| Crystal | Symmetry | System | Theory | Remark | Result | expt. |
|---|---|---|---|---|---|---|
| Sc4ZrNi2Bi | Fmmm | Mg substituting for Bi, 1 in 4 | DFT (r2SCAN) | - | lattice constant a 9.805 Å; lattice constant b 9.807 Å; lattice constant c 13.71 Å; mean distance from the doped site to its 10 nearest neighbours 3.134 Å; change in volume per atom 0.545 % | - |
| monoclinic MnCs2Cl4 | C2/m | - | DFT (PBEsol) | - | lattice constant a 7.139 Å; lattice constant b 7.139 Å; lattice constant c 9.062 Å | - |
| orthorhombic PdCoLaSb2 | Cmme | Mn dopant on a Co site, on 1 of 6 sublattice sites | DFT (r2SCAN) | doubtful | lattice constant a 6.499 Å; lattice constant b 6.516 Å; lattice constant c 10.13 Å; mean distance from the doped site to its 5 nearest neighbours 2.662 Å; change in volume per atom 1.908 % | - |
| Zn3SSeTe | Pm | Sb substituting for Te (site 1 of 2), 1 in 4 | TM | doubtful: it includes the strain energy of another functional's geometry | substitution energy 1.51 eV | - |
| Ca3Mg2In3 | Immm | (010) surface, 4.9 Å film | DFT (r2SCAN) | - | work function 2.56 eV | - |
| tetragonal ZnLa2N2 | I4/mmm | C dopant on a N site, on 1 of 10 sublattice sites | hybrid DFT (HSE06) | doubtful: it includes the strain energy of another functional's geometry | substitution energy 2.07 eV | - |
| SrAuP | P213 | (001) surface, 6.5 Å film | hybrid DFT (HSE06) | - | ionization energy 3.79 eV | - |
| TaN | I41md | - | mBEEF | - | computed widest gap near the Fermi level 0.667 eV; computed gap between filled and empty levels 0.667 eV | TaN (ε, hexagonal B35): band gap = 0 eV (a metal, no gap) |
| MgSc3Ni8 | Cm | Co substituting for Ni (site 1 of 4), 1 in 24 | hybrid DFT (HSE06) | - | spin polarisation near the Fermi level -22.24 %; largest spin moment on one atom 1.928 μB | - |
| triclinic BiLa4As2Te | P-1 | - | DFT (PBEsol) | - | density of states within about 0.4 eV of the Fermi level 0.326 states/eV per atom | - |
| orthorhombic Mo8V2TiHf | Pmm2 | - | DFT (r2SCAN) | - | mean distance from Hf to its 16 nearest neighbours 3.108 Å | - |
| hexagonal Fe3Mn3Ge2 | P-6m2 | - | PBEsol+DMFT | - | largest lasting moment of a d shell in the paramagnet 2.727 μB; largest instantaneous moment of a d shell 3.140 μB | - |
| Zr3Ti3Ta2N2 | Fmmm | - | DFT (r2SCAN) | doubtful: the cell and its end members may not have kept one structure | energy of mixing from Ti3TaN and Zr3TaN in the Pm-3m structure 22.86 meV/atom | - |
| ScCuIn | P63/mmc | neutral In vacancy, 36-atom cell, from the pure elements | DFT (r2SCAN) | - | defect formation energy 2.25 eV | - |
| triclinic IrAl7Pd8 | P1 | two widely spaced dopants | hybrid DFT (HSE06) | doubtful: it includes the strain energy of another functional's geometry | interaction energy of the pair (negative for attraction) -0.466 eV | - |
| hexagonal CuAuCa2P2 | P-6m2 | neutral P-site vacancy (next to 3 Cu), supercell of 24 atoms | r2SCAN+SOC | - | density of states within about 0.4 eV of the Fermi level 0.282 states/eV per atom | - |
| L12 AlNi3 | - | (311) slab, slab thickness = 6.4 Å | MACE-MPA-0 (machine-learned potential) | - | surface energy 2.56 J/m2 | - |
| Mg2ZrRh | F-43m | neutral Mg vacancy (next to 4 Mg and 4 Zr), 32-atom cell | DFT (r2SCAN) | - | density of states within about 0.4 eV of the Fermi level 0.680 states/eV per atom | - |
| trigonal TaHf2S5Te | P3m1 | neutral S-site vacancy (site 4 of 5), 36-atom supercell, referenced to the pure elements | r2SCAN+D3(BJ) | - | defect formation energy 4.60 eV | - |
| ZrNCl | - | O dopant on a N site in a sheet, on 1 of 8 sublattice sites | MS1 | doubtful | net spin moment of the cell 0.333 μB; largest spin moment on one atom 0.038 μB | - |
| Ni3AsS | - | (010) film, with a thickness of about 13 Å, orientation given in the ordered crystal's own axes | DFT (r2SCAN) | - | work function 4.83 eV | - |
| orthorhombic Ca2BN2Cl | Pnma | (001) slab, slab thickness = 9.0 Å | DFT (r2SCAN) | - | ionization energy 3.09 eV | - |
| Li2Tl | Cmcm | Pb substituting for Tl, 1 in 12 | hybrid DFT (HSE06) | doubtful: it includes the strain energy of another functional's geometry | substitution energy -0.35 eV | - |
| cubic Cu2LiSi | Fm-3m | (110) slab, slab thickness = 8.0 Å | DFT (PBEsol) | - | work function 4.06 eV | - |
| orthorhombic Ni3Rh2CoZr2 | F222 | - | DFT (PBEsol) | - | mean distance from Co to its 12 nearest neighbours 2.660 Å | - |
| SrRu4Sb12 | Im-3 | As substituting for Sb, 1 in 24 | DFT (r2SCAN) | - | density of states within about 0.4 eV of the Fermi level 0.629 states/eV per atom | - |
| rhombohedral Al2Cu4Ni | R3m | (11-20) slab, slab thickness = 5.3 Å | DFT (r2SCAN) | - | mean distance to the nearest neighbour 2.408 Å; distance between the film's outermost nuclei 4.198 Å; shortest distance between two atoms 2.297 Å | - |
| chalcopyrite ZnGeP2 | I-42d | Pt dopant on a Ge site, on 1 of 8 sublattice sites | DFT (r2SCAN) | - | computed widest gap near the Fermi level 0.550 eV; computed gap between filled and empty levels 0.000 eV | undoped ZnGeP2 (I-42d): band gap = 2.0 eV (single crystal, absorption edge and electroreflectance) |
| monoclinic Y6C2PS3 | C2/m | - | DFT (PBEsol) | - | bulk modulus 105 GPa | - |
| YMnAlS4 | Imma | Sn substituting for Al, 1 in 4 | DFT-LDA | not the ground state; doubtful: the moment doesn't fit the electron count, so bands are partly filled on this k-mesh | net spin moment of the cell 19.12 μB; largest spin moment on one atom 4.129 μB | - |
| trigonal Ga2In4Te3Se3 | P3m1 | neutral Se-site vacancy (site 1 of 3), 36-atom supercell, referenced to the pure elements | r2SCAN+rVV10 | - | defect formation energy 2.85 eV | - |
| WPt5 | Cmmm | - | optB88-vdW | - | density of states within about 0.2 eV of the Fermi level 0.931 states/eV per atom | - |